We ran r²SCAN on B2 CoGa in Pm-3m (on the lattice of CoAl) (remark: without LO-TO splitting) and found that its highest zone-center phonon is 259 cm⁻¹.

When Al3PAs2 in P3m1 (-2% biaxial strain in the (10-10) plane) is calculated with GGA-PBEsol (remark: without LO-TO splitting), the highest zone-center phonon is 442 cm⁻¹.

We ran GGA-PBEsol on gamma-titanium aluminide (+1.5% biaxial strain parallel to (001)) (remark: without LO-TO splitting) and found that its highest zone-center phonon is 307 cm⁻¹.

We ran r²SCAN on Ni3Mg2B in R-3m (remark: without LO-TO splitting) and found that its highest zone-center phonon is 420 cm⁻¹.

We ran PET-OMat-S (machine-learned potential) on TaMoN2 in P-6m2 (remark: without LO-TO splitting) and found that its highest zone-center phonon is 607 cm⁻¹.

We ran PET-OMat-S (machine-learned potential) on Ti2ZrVN4 in P4/mmm (remark: without LO-TO splitting) and found that its highest zone-center phonon is 633 cm⁻¹.

When TiSi2C3 in P3m1 (+1.5% biaxial strain parallel to (0001)) is calculated with GGA-PBEsol (remark: without LO-TO splitting), the highest zone-center phonon is 803 cm⁻¹.

We ran GGA-PBEsol on AlB2-type zirconium diboride (2.5 GPa) (remark: without LO-TO splitting) and found that its highest zone-center phonon is 798 cm⁻¹.

We ran PET-MAD-S 1.6 (machine-learned potential) on AlB2-type niobium diboride (under uniaxial strain of +2% in the [11-20] direction) (remark: without LO-TO splitting) and found that its highest zone-center phonon is 758 cm⁻¹.

We ran GGA-PBEsol on TaTi2C2N in P-3m1 (remark: without LO-TO splitting) and found that its highest zone-center phonon is 671 cm⁻¹.

When CuInO2 (R-3m) is measured, the highest zone-centre phonon is 678 cm⁻¹ (3-layer polytype, powder, Raman). We ran GGA-PBEsol on delafossite copper indium oxide in R-3m (remark: without LO-TO splitting) and found that its highest zone-center phonon is 656 cm⁻¹.

When TiGe3 in I4/mmm (on the lattice of TiGa3) is calculated with PET-OMat-S (machine-learned potential) (remark: without LO-TO splitting), the highest zone-center phonon is 236 cm⁻¹.

When AuCu3-type In3Sc is calculated with GGA-PBE (remark: without LO-TO splitting), the highest zone-center phonon is 180 cm⁻¹.

Experimentally, unstrained AlAs (zinc blende, F-43m) has a highest zone-centre phonon of 363 cm⁻¹ (Raman). We ran GFN1-xTB (tight binding) on aluminum arsenide (AlAs) (+0.75% biaxial strain parallel to (110)) (remark: without LO-TO splitting) and found that its highest zone-center phonon is 333 cm⁻¹.

We ran GGA-PBEsol on Al2InPAs2 in I-4m2 (remark: without LO-TO splitting) and found that its highest zone-center phonon is 396 cm⁻¹.

When unstrained CaSe (Fm-3m) is measured, the highest zone-centre phonon is 168 cm⁻¹ (single crystal, infrared reflection). When B1 calcium selenide (+1% biaxial strain parallel to (001)) is calculated with GGA-PBEsol (remark: without LO-TO splitting), the highest zone-center phonon is 187 cm⁻¹.

When AlGaScN3 in P3m1 is calculated with PET-OMAD-S (machine-learned potential) (remark: without LO-TO splitting), the highest zone-center phonon is 703 cm⁻¹.

When HgNa2Se2 in I4/mmm is calculated with GGA-PBEsol (remark: without LO-TO splitting), the highest zone-center phonon is 257 cm⁻¹.

We ran AM05 on LuBr2 in Fm-3m (remark: without LO-TO splitting) and found that its highest zone-center phonon is 158 cm⁻¹.

When rock-salt hafnium nitride in Fm-3m (under uniaxial strain of +1.6% in the [110] direction) is calculated with r²SCAN (remark: without LO-TO splitting), the highest zone-center phonon is 497 cm⁻¹.

When fluorite-type platinum dialuminide in Fm-3m (+1.5% biaxial strain parallel to (110)) is calculated with GGA-PBEsol (remark: without LO-TO splitting), the highest zone-center phonon is 296 cm⁻¹.

We ran GGA-PBEsol on half-Heusler TiIrSb in F-43m (remark: without LO-TO splitting) and found that its highest zone-center phonon is 229 cm⁻¹.

We ran GGA-PBEsol on Ba2NCl in R-3m (remark: without LO-TO splitting) and found that its highest zone-center phonon is 361 cm⁻¹.

When hcp hafnium (2 GPa) is calculated with CHGNet 0.3.0 (machine-learned potential) (remark: without LO-TO splitting), the highest zone-center phonon is 89 cm⁻¹.

When InYN2 in P-4m2 is calculated with PET-OMat-S+D3(BJ) (machine-learned potential) (remark: without LO-TO splitting), the highest zone-center phonon is 558 cm⁻¹.

We ran PET-MAD-S 1.6 (machine-learned potential) on ScInN2 in R-3m (remark: without LO-TO splitting) and found that its highest zone-center phonon is 607 cm⁻¹.

Experiment gives unstrained ZnSe (zinc blende, F-43m) a highest zone-centre phonon of 205 cm⁻¹ (powder, 300 K, Raman scattering). When zinc selenide (ZnSe) ((111) plane strained biaxially by +2%, remaining dimensions unchanged) is calculated with GGA-PBE (remark: without LO-TO splitting), the highest zone-center phonon is 185 cm⁻¹.

We ran GGA-PBEsol on pyrite platinum diphosphide (remark: without LO-TO splitting) and found that its highest zone-center phonon is 494 cm⁻¹.

When RhPtCu2 in P4/mmm is calculated with GGA-PBEsol (remark: without LO-TO splitting), the highest zone-center phonon is 243 cm⁻¹.

We ran PET-OMAD-S (machine-learned potential) on ordered Sn0.125Si0.875 in P3m1 (remark: without LO-TO splitting) and found that its highest zone-center phonon is 478 cm⁻¹.

When NbW in Pm-3m is calculated with r²SCAN (remark: without LO-TO splitting), the highest zone-center phonon is 233 cm⁻¹.

We ran PET-OMat-S (machine-learned potential) on MoZr2C in P6_3/mmc (remark: without LO-TO splitting) and found that its highest zone-center phonon is 583 cm⁻¹.